First-principles data

crystal	space group	system	functional	remark	result	experiment
BiGe<sub>2</sub>SbTe<sub>5</sub>	P3m1	-	rev-vdW-DF2	-	formation energy per atom -0.14 eV/atom	-
IrFe<sub>2</sub>Ni	P3m1	-	MACE-MPA-0 (machine-learned potential)	-	Hill-averaged shear modulus G<sub>H</sub> 60.89 GPa; Young's modulus E in the Hill approximation 164.9 GPa; stiffness matrix element C11 291.0 GPa; stiffness matrix element C12 186.4 GPa; stiffness matrix element C13 110.1 GPa; stiffness matrix element C33 307.5 GPa	-
gray Se	-	-	DFT (LDA)	doubtful: it includes the strain energy of another functional's geometry	ΔE relative to P3221 0.03 meV atom⁻¹	-
Na2CaNI	P4/mmm	+3% uniaxial strain along [100]	DFT-PBE	-	V/N 23.8 Å3/atom	-
Ni<sub>4</sub>GeSi<sub>3</sub>	Pm	-	DFT-PBEsol	-	formation energy per atom -0.52 eV/atom	-
La2LuAl3O9	Cmmm	at 2.5 GPa	HSE06@PBE	-	calculated E<sub>gap</sub> 5.02 eV	-
NiPt<sub>3</sub>Si<sub>4</sub>	Pm	under biaxial strain of +1.2% in the (001) plane	DFT-PBE	-	unit cell dimension a 5.569 Å; unit cell dimension b 3.614 Å; lattice parameter c 5.873 Å; calculated density 10.63 g/cm³; average nearest-neighbor distance ⟨d<sub>NN</sub>⟩ 2.393 Å; shortest Ni–X distance (X in the first shell) 2.368 Å	-
Sb<sub>2</sub>SSeI<sub>2</sub>	P2<sub>1</sub>/m	-2.4% uniaxial deformation along [001]	PBE+D3(BJ)	doubtful	CBM effective mass 0.34 m_e	-
SbAsN2	-	sheet, +2.25% biaxial strain in its plane	PET-MAD-S 1.6+D3(BJ) (machine-learned potential)	-	E(ε) − E(0) 8.389 meV atom⁻¹; avg. in-plane σ<sub>2D</sub> (tension > 0) 1.813 N/m	-
TiMoN<sub>2</sub>	P-3m1	-	DFT-r2SCAN	-	wavenumber of the lowest-lying optical phonon at the Brillouin zone centre (negative if imaginary) 222.1 cm⁻¹	-
calcite-type AlBO3	R-3c	-	DFT-r2SCAN	-	V/N 7.9 Å3/atom	volume 7.91 Å³/atom (diffraction)
Li<sub>2</sub>HgSiTe<sub>4</sub>	I-42m	-	DFT-r2SCAN	-	stiffness matrix element C33 36.46 GPa; stiffness matrix element C44 12.60 GPa; Poisson's ratio ν<sub>H</sub> in the Hill approximation 0.316; polycrystalline longitudinal sound velocity 2.984 km/s; speed of sound (shear waves, polycrystal) 1.548 km/s; θ<sub>D</sub> from elastic constants 164.9 K	-
Mn<sub>3</sub>Fe<sub>3</sub>GaSi	R3m	+1% uniaxial deformation along [0001]	MACE-MPA-0 (machine-learned potential)	-	V/N 11.8 Å3/atom	-
fluorite-type CoSi<sub>2</sub>	-	-1.5% biaxial strain parallel to (111), zero out-of-plane strain	rSCAN	-	D(E) averaged from about 0.2 eV below to about 0.2 eV above E<sub>F</sub> 0.309 states/eV per atom; Fermi velocity averaged over the Fermi surface 8.158 10⁵ m/s	-
SbNbAs2Cl2	No. 156	in the SbNbP2Cl2 lattice	DFT (LDA)	-	D(E) averaged from about 0.2 eV below to about 0.2 eV above E<sub>F</sub> 0.668 states/eV per atom	-
delta-MoN	P6<sub>3</sub>mc	-	rVV10	-	calculated E<sub>gap</sub> 0.00 eV	band gap 0 eV (hexagonal, ordered, a metal, no gap)
W<sub>4</sub>S<sub>3</sub>Se<sub>5</sub>	Cm	Cm chemical order, 40% hetero-pairs	PET-OMat-S (machine-learned potential)	doubtful: it includes the strain energy of another functional's geometry	E − E(Cm order, 50% unlike pairs) 2.211 meV atom⁻¹	-
cubic perovskite SrTiO<sub>3</sub>	-	at 16 GPa	DFT-PBEsol	-	V/N 11.0 Å3/atom	SrTiO3 (Pm-3m) at ambient pressure: volume 11.91 Å³/atom (diffraction)
Ga<sub>5</sub>B<sub>2</sub>N<sub>7</sub>	R3m	-	PET-OMat-S (machine-learned potential)	-	formation energy per atom -0.42 eV/atom	-
K<sub>2</sub>Te<sub>3</sub>	Pnma	under biaxial strain of +2.25% in the (001) plane	DFT-PBE	-	E(ε) − E(0) 2.984 meV atom⁻¹; avg. in-plane stress (+ = tension) 0.535 GPa	-
Co<sub>2</sub>NiSi<sub>6</sub>	P-3m1	-	DFT-PBE	doubtful: it includes the strain energy of another functional's geometry	formation energy per atom -0.45 eV/atom	-
AlGaN2	P3m1	-1.5% uniaxial strain along [1-100]	SevenNet-0 (machine-learned potential)	-	E(ε) − E(0) 2.080 meV atom⁻¹; axial stress under uniaxial loading (tensile positive) -3.952 GPa	-
ZrSnS<sub>4</sub>	-	two-dimensional (2D) nanosheet, keeping the TiSnS<sub>4</sub> lattice	optB88-vdW	-	ionisation energy 6.38 eV	-
In<sub>3</sub>As<sub>2</sub>Sb	I-4m2	-	DFT (LDA)	-	V/N 29.6 Å3/atom	-
ZrSiCSn	P3m1	keeping the GeSiCSn lattice	LAK	-	D(E) averaged from about 0.2 eV below to about 0.2 eV above E<sub>F</sub> 0.140 states/eV per atom	-
Ba2LaRuO6	C2/m	-	DFT-PBEsol	doubtful: the gap is so narrow that the bands may be crossed or inverted	calculated E<sub>gap</sub> 0.12 eV	-
TiSiO<sub>4</sub>	P2<sub>1</sub>	-	DFT-r2SCAN	doubtful	CBM effective mass 2.92 m_e	-
ScInN<sub>2</sub>	P4/mmm	+1% uniaxial deformation along [110]	WC	-	CBM effective mass 0.10 m_e	-
ZrTi<sub>2</sub>GeO<sub>8</sub>	P2	+1.5% uniaxial deformation along [010]	GLLB-SC	doubtful	hole effective mass m<sub>h</sub>* harmonically averaged over directions 3.626 m_e	-
wurtzite ZnS	P6<sub>3</sub>mc	under biaxial strain of -2.4% in the (0001) plane	DFT-PBE	-	E(ε) − E(0) 11.30 meV atom⁻¹; avg. in-plane stress (+ = tension) -3.714 GPa	-
MoSnSe<sub>4</sub>	-	two-dimensional (2D) nanosheet	DFT-PBE	-	work function 5.19 eV	-
rhombohedral LaAlO3	R-3c	+1% biaxial strain in the (11-20) plane	DFT (LDA)	-	static dielectric constant κ 26.3	unstrained LaAlO3 (perovskite, R-3c): static permittivity 23 (ceramic, at microwave frequency)